DFT results

With WC, we obtain for α-CaF₂ (+1.5% axial strain in the [110] direction) an atomic volume of 13.4 Å³/atom. In the lab, unstrained CaF2 (Fm-3m) shows a volume of 13.50 Å³/atom (100 K, diffraction).

Calculations on Li4SrP2 (R-3m) with PET-OMAD-S (machine-learned potential) yield an atomic volume of 17.3 Å³/atom.